Calculated properties

compound & symmetry & system & functional & result & measured \\
\hline
orthorhombic CrFe₂SnGe₂ & Cmmm, #65 & double counting: fixed, kelvin: 600 & PBEsol+DMFT at 600 K with a fixed double counting & magnetic-ion contribution to the states at the poorer edge of the DMFT gap (0 if there is no gap or a wide band sets it) 0.0 % & - \\
orthorhombic GeTa₄Te₄ & Ibam, #72 & - & r2SCAN+rVV10 & theoretical density 9.04 g/cm^3; energy above the lowest-energy combination of other phases 13 meV per atom; cohesive energy E_c 5.69 eV/atom; DOS at the Fermi level 0.08 per eV per atom & - \\
tetragonal BaV₂Sb₂ & I4/mmm, #139 & treated as non-magnetic & r2SCAN+rVV10 & formation energy -0.4 eV/atom & - \\
Mn2CoNiSb2 & P-4m2 & - & r2SCAN meta-GGA & net magnetic moment μ 1.2 μB per atom & - \\
monoclinic KMnF₆ & C2/m, #12 & - & r2SCAN+U fit to orders, mean field & mean-field Curie temperature from energy mapping 43 K & - \\
Ba2YTaO6 & R-3 & - & HSE06 hybrid DFT & calculated VBM–CBM gap 5.1 eV & Ba2YTaO6 (Fm-3m): band gap 4.6 eV (powder, diffuse reflectance) \\
rhombohedral PbHfF₆ & R-3, #148 & - & r2SCAN meta-GGA & formation energy -3.5 eV/atom & - \\
triclinic BaBeGe₂S₆ & P1, #1 & - & r2SCAN, on the structure from r2SCANh, of the electrons alone, at long wavelengths & refractive index n (r2SCAN) 2.323; optical birefringence from the r2SCAN functional 0.100 & - \\